beta-quartz SiO2, +1% equibiaxial strain in (0001)
functional: PBE0@PBE
computed smallest direct gap: 8.427 eV
observed: unstrained SiO2 (P42/mnm): optical gap 8.75 eV (single crystal, 290 K, optical absorption threshold)